DFT results

polar dissociation of an isolated TaOF molecule to TaO⁺ and F⁻ by electron impact; CCSD(T)//ωB97X-D3(BJ) (remark: not checked against measurements); thermochemical threshold at 0 K: 10.50 eV
layered hexagonal ZnO constrained to remain unbuckled with Mg/(total cations) = 50% and the dopants filling entire cation rows along the c direction, stress-free, Zn24Mg24O48 cell; r²SCAN+rVV10 (remark: not checked against measurements); a: 3.459 Å; c-axis length: 4.269 Å
amorphous In-Ga-Zn oxide (In:Ga:Zn = 5:1:6), Ga atom (neighbours O at 1.84, 1.88 and 1.89 Å; H at 1.64 Å; nearest metal Zn at 3.08 Å; 1.64 Å from the defect) at an O vacancy holding one H (charge +1; as H on metal; the missing O was bonded to 1 In, 1 Ga and 1 Zn; nearest metals Ga at 1.8 Å, Zn at 2.0 Å, In at 2.5 Å, Zn at 3.3 Å and In at 3.8 Å); LAK ΔSCF on r²SCAN geometries (remark: not checked against measurements; a learned potential made the glass; without the cell's charged background, about 0.2 eV higher per unit of positive charge); E_B(Ga 2p) − ⟨E_B(Ga 2p, defect-free film)⟩: 0.51 eV
aqueous-phase scission of the Si-O linkage by H₃PO₄ in the Si(CH₃)₂(OH)-OSiH₃ cluster representing a low-κ SiCOH dielectric, 3 further explicit waters, etchant at 1 mol/L, direct path with no adduct; ωB97M-V/SMD//B3LYP-D4 (remark: this method missed its lab check); ΔG‡(25 °C, largest rise from reactants or any earlier minimum): 97.7 kJ mol⁻¹; log₁₀(k_TST/s⁻¹) per bond (25 °C, [etchant] = 1 M): -4.3; log10 of the bimolecular Eyring rate constant per bond (L mol⁻¹ s⁻¹, 25 °C, dilute limit): -4.3
gas-phase dissociative electron attachment e⁻ + PCl2(OEt) → PCl(OEt)⁻ + Cl; B2GP-PLYP-D3(BJ)//ωB97X-D3(BJ) (remark: not checked against measurements); thermochemical threshold at 0 K: 2.49 eV
tetragonal (P42/nmc) ZrO2 with V on 12.5% of the cation sites and compensating vacancies on 3.12% of the cation sites, stress-free, one quasi-random Zr27V4O64 cell; LDA (remark: the same calculation in r2SCAN+rVV10 missed its lab check; the tetragonal cell is distorted, and is tetragonal only on average); total energy relative to the ferroelectric orthorhombic phase (Pca21): -30.2 meV per formula unit
amorphous phase of In-Ga-Zn-O with 2:2:1 cation stoichiometry, O atom (bonded to 1 In, 1 Ga and 1 Zn at 1.83 to 2.19 Å), defect-free, quenched sample 1; r²SCAN with semicore states (remark: such values missed their lab check; a learned potential made the glass; the sign means little, as η is near 1); ¹⁷O QCC (C_Q): 5.21 MHz
amorphous phase of In-Ga-Zn-O with 1:2:1 cation stoichiometry, In atom (neighbours O at 2.14, 2.14, 2.17, 2.18 and 2.23 Å; nearest metal Zn at 2.88 Å; 4.31 Å from the defect) at an O vacancy holding one H (charge 0; as H on metal; the missing O was bonded to 2 In, 1 Ga and 1 Zn; nearest metals In at 1.7 Å, Zn at 1.9 Å, Ga at 2.5 Å, In at 2.7 Å and Zn at 3.9 Å); LAK on r²SCAN geometries (remark: not checked against measurements; a learned potential made the glass; the isotropic part lacks core polarization; this form is never the stable one in HSE06); isotropic hyperfine parameter a for In-115: 72.6 MHz; principal hyperfine parameter A_ii of ¹¹⁵In (smallest in magnitude): 72.1 MHz; A_mid(¹¹⁵In) (hyperfine principal value of intermediate magnitude): 72.4 MHz; ¹¹⁵In hyperfine interaction along the principal axis of strongest coupling: 73.2 MHz
bare Mo(110), C atom (in C10H14CuO4; bonded to H and 2 C, and to Mo of the surface) of the adsorbed product of the step Cu(acac)2 → Cu(acac)* + acac*, coverage 0.89 per nm²; r²SCAN ΔSCF on r²SCAN+rVV10 geometries (remark: its lab check passed, but had no case like this; the product may have lower forms); Fermi-referenced C 1s XPS binding energy calibrated to a single measured peak: 284.17 eV
cyclo-C(CHCH)CCHCHCHCH adsorbed on Ru(10-15); optB88-vdW//rev-vdW-DF2 (remark: the same calculation in rev-vdW-DF2 missed its lab check); formation energy ΔE_f with respect to gaseous CH₄ and H₂: 6.33 eV
α-GaN, interstitial C; r²SCAN with HSE06 band edges (remark: a lower state may be missing; a charge may not be stable; an unsure finite-size correction; the host's gap may be too narrow); (+4/+2) thermodynamic transition level above the valence band edge: 0.24 eV; (+4/+2) thermodynamic transition level below the conduction band edge: 2.97 eV
aqueous ligand exchange [Bi(H₂O)₈]³⁺ + C₂H₆O₇P₂²⁻ → [Bi(C₂H₆O₇P₂)(H₂O)₆]⁺ + 2 H₂O, ligand, in any protonation state: 1-hydroxyethane-1,1-diphosphonate; r²SCAN-D4/SMD//B3LYP-D4 with 12 explicit outer waters (remark: the same calculation in ωB97M-V/SMD missed its lab check; the method's mean absolute error on like measurements is 1.9 log units); log K for binding at 25 °C: 8.6
Y–Tl pair (neutral atoms, isolated), lowest electronic state found, head-on collision, by centre-of-mass energy; scalar-relativistic ωB97M-V (remark: not checked against measurements; lacks spin-orbit coupling, which matters here); closest-approach distance at 1 eV: 2.321 Å; closest-approach distance at 3 eV: 2.149 Å; closest-approach distance at 10 eV: 1.866 Å; closest-approach distance at 30 eV: 1.569 Å; closest-approach distance at 100 eV: 1.247 Å
TaPd in P4/nmm; PBEsol + Boltzmann transport with electron-phonon scattering (remark: the same calculation in r2SCAN missed its lab check); electrical resistivity due to phonon scattering at 295 K, current along a: 12.9 micro-ohm cm; electrical resistivity due to phonon scattering at 295 K, current along c: 24.2 micro-ohm cm; phonon-limited electrical resistivity at 295 K from the direction-averaged conductivity: 15.3 micro-ohm cm; electron mean free path λ at 295 K, from the ρλ product and the phonon-limited resistivity: 7.52 nm
amorphous SiO2 with 4.1 OH per nm², (ethylcyclopentadienyl)(pyrrolyl)ruthenium adsorbed on a full inhibitor layer of acetic acid (bound by AcOH + OH* → C2H3O2* + H2O; 3.4 per nm²), less one molecule per cell,, 1.45 nm² cell; transition-state theory on r²SCAN+rVV10 (remark: not checked against measurements; one patch of a glass that a learned potential made; the slab has a lower form; with estimated vibrations); Arrhenius E_a for molecular desorption at 250 °C: 0.90 eV; log10(A_des / s⁻¹) for molecular desorption at 250 °C: 18.0; common logarithm of k_des in s⁻¹ for the molecularly adsorbed species leaving intact at 150 °C: 7.2; common logarithm of k_des in s⁻¹ for the molecularly adsorbed species leaving intact at 250 °C: 9.3; common logarithm of k_des in s⁻¹ for the molecularly adsorbed species leaving intact at 350 °C: 10.6
aqueous conversion of [SnF2(H2O)4]²⁺ (octahedral, singlet) to [SnF2(H2O)5]²⁺ (pentagonal bipyramidal, singlet), balanced by liquid water; ωB97M-V/SMD//B3LYP-D4 with no outer waters (remark: not checked against measurements); standard Gibbs free energy change at 25 °C: 10.5 kJ mol⁻¹
SrPtGe3 in I4mm; r2SCAN; lattice constant a: 4.508 Å; unit cell dimension c: 10.133 Å [expt.: a = 4.486, c = 10.136 Å (X-ray powder diffraction)]
the reaction AlH2I* → AlHI* + H* on Al-terminated Al3Ta(110); RPBE//rev-vdW-DF2 (remark: this method puts whole depositions too far uphill); reaction energy E_rxn, non-interacting separate adsorbates: 0.68 eV
bare TiN(100), reaction HfCl4 → HfCl3* + Cl* at a full inhibitor layer of 3-hexyne (bound by hexyne → C6H9* + ½ H2; 2.8 per nm²), less one molecule per cell,, 1.78 nm² cell; rev-vdW-DF2//r²SCAN+rVV10 (remark: not checked against measurements; its electronic state is in doubt); E_TS − E(separated reactants): -0.75 eV; surface reaction barrier starting from the adsorbed state: 0.88 eV; ΔE_TS, inhibited minus uninhibited surface, each at its best site: 0.91 eV; adsorbed-product state energy with respect to the isolated reactants: -0.80 eV
hydroxyl-terminated wurtzite ZnO(0001) with bridging OH at a surface density of 5.6 nm⁻², C atom (in C2H3O2; bonded to 2 O and C) of reacted acetic acid (split into C2H3O2 (on Zn) and H (on O)), coverage 0.92 per nm²; HSE06 ΔSCF on r²SCAN+rVV10 geometries (remark: the slab has an unscreened polarization field; the slab's own field lowers the top's lines by roughly 0.2 eV against the substrate's; other products may be lower; less sure, as electrons probably drifted into a level that the hole pulls down); C 1s BE (vs. E_vac of the adsorbate-free surface, one-point calibration to experiment): 292.19 eV
loss of one Cl atom from adsorbed AlCl₂ to the surface, forming AlCl* and Cl*, on Al-terminated Al₃Ti(110); optB88-vdW//rev-vdW-DF2 (remark: this method puts whole depositions too far uphill); reaction energy E_rxn, non-interacting separate adsorbates: 0.34 eV
reaction in which HCl cleaves the Nb–N bond of NbO(OH)₂-NHNbO(OH)₂, a model fragment of an oxidised niobium nitride surface, in an aqueous medium, 3 further explicit waters, etchant at 1 mol/L, its parts already together, a path on which the metal first binds the new group; ωB97M-V/SMD//B3LYP-D4 (remark: this method missed its lab check; rough, as its top isn't a saddle; the metal has fewer neighbors than in many solids, so may react far more easily than its film; the metal may hold too few waters; ωB97M-V's barriers on metals are below measured ones; forms with a further bridge, which can be much lower, were left out); gas-phase electronic energy term in the Gibbs free energy barrier ΔG‡ at 25 °C: 14.7 kJ mol⁻¹; continuum solvation term of the activation Gibbs energy ΔG‡ at 25 °C: 28.8 kJ mol⁻¹; ΔZPE‡ at 25 °C: -10.1 kJ mol⁻¹; thermal enthalpy contribution to the Gibbs free energy of activation at 25 °C: 0.8 kJ mol⁻¹; entropic barrier −TΔS‡ at 25 °C: -2.4 kJ mol⁻¹
CH₃ adsorbed on Al/Rh-terminated RhAl(110), 1.01 nm² cell; RPBE//rev-vdW-DF2 (remark: not checked against measurements); mean adsorption energy (per adsorbate, negative for favorable adsorption) at a surface density of 9.9 nm⁻²: -0.94 eV; mean adsorption energy (per adsorbate, negative for favorable adsorption) at a surface density of 10.9 nm⁻²: -0.74 eV
gaseous CF3CHCHC(CF3)O, 10 Pa in 100 Pa of N2; unimolecular rate theory on r²SCAN-D4//PBE0-D3(BJ) (remark: the same calculation in ωB97M-V missed its lab check on main-group rates; faster routes may be missing); upper bound on the total one-step unimolecular decomposition rate constant, as log10(k/s⁻¹), at 100 °C: -19.6; upper bound on the total one-step unimolecular decomposition rate constant, as log10(k/s⁻¹), at 200 °C: -11.1; upper bound on the total one-step unimolecular decomposition rate constant, as log10(k/s⁻¹), at 300 °C: -5.6; upper bound on the total one-step unimolecular decomposition rate constant, as log10(k/s⁻¹), at 400 °C: -1.8; temperature giving an upper bound of 0.01 s⁻¹ on the total first-order rate constant for one-step unimolecular decomposition: 395 °C
RhSi in Pnma, Ge on Rh's site; PBEsol + defect scattering theory (remark: not checked against measurements; only the initial slope, as a whole at.% may add far less; may not be converged with the cell's size); direction-averaged residual resistivity per atomic percent in the dilute limit: 184 μΩ cm per at.%
a free-standing (100) film of 12 cation layers cut from tetragonal (P42/nmc) HfO2, indexed on a 3.6 × 3.6 × 5.2 Å cell, bare; r²SCAN+rVV10 (remark: not checked against measurements; it may have no barrier to the lower form; only metastable); average Bader charge on the cations of cation plane 1, counting from the surface of higher vacuum energy: 2.61 e; average Bader charge on the cations of cation plane 2, counting from the surface of higher vacuum energy: 2.64 e; average Bader charge on the cations of cation plane 3, counting from the surface of higher vacuum energy: 2.68 e; average Bader charge on the cations of cation plane 4, counting from the surface of higher vacuum energy: 2.67 e; average Bader charge on the cations of cation plane 5, counting from the surface of higher vacuum energy: 2.68 e; average Bader charge on the cations of cation plane 6, counting from the surface of higher vacuum energy: 2.67 e
SiO₂/Si(001) interface with a nearby oxygen vacancy, 0.0 Å into the Si from interface 1, total charge 0, reaction: Si-Si + HF → Si-F + H-Si; r²SCAN+rVV10 (remark: one path at one site in one model; an end point may not be fully relaxed; more than one step, with one saddle converged; not checked against measurements); E_TS − E(site⁰) − E(HF, gas): 1.16 eV
ZrO₂ in Pca2₁, Li-on-Zr substitution; r²SCAN with HSE06 band edges; ZPL (e⁻ capture at q = -1): 3.64 eV; relaxation energy E_rel (electron capture, initial charge -1): 3.49 eV; mean phonon energy of the q → q − 1 electron-capture transition with q = -1: 44 meV; lower bound on the Huang–Rhys factor S for electron capture in charge state -1: 80.2; classical ΔE_b for nonradiative electron capture at charge -1: 0.00 eV
amorphous Si₃N₄ film surface with NH₂ and NH site densities of 4.3 and 4.3 nm⁻², respectively, tricarbonyl(trimethylenemethane)ruthenium adsorbed on a full inhibitor layer of acetylacetone (enol) (bound by Hacac + NH2* → C5H7O2* + NH3; 3.4 per nm²), less one molecule per cell,, 1.16 nm² cell; r²SCAN+rVV10 (remark: not checked against measurements; one patch of a glass that a learned potential made; the slab has a lower form); energy change on adsorption of the intact molecule (negative if bound): -0.66 eV
gas-phase reaction S(NEtMe)2 → SH(NEtMe) + MeN=CHMe; transition-state theory on ωB97M(2)//PBE0-D3(BJ) (remark: not checked against measurements); log10 of the high-pressure-limit rate constant in s⁻¹ at 200 °C: -28.9; log10 of the high-pressure-limit rate constant in s⁻¹ at 300 °C: -21.4; log10 of the high-pressure-limit rate constant in s⁻¹ at 400 °C: -16.2
gas-phase dissociative electron attachment e⁻ + Si(NH2)(OMe) → Si(NH2)⁻ + OCH3; ωB97M-V//ωB97X-D3(BJ) (remark: not checked against measurements; a ground state's spin is unsure); thermochemical threshold at 0 K: 4.70 eV
the gas-phase dissociative electron attachment e⁻ + BMe(OH2) → B(OH2) + CH3⁻; CCSD(T)//ωB97X-D3(BJ) (remark: not checked against measurements); thermochemical threshold at 0 K: 3.86 eV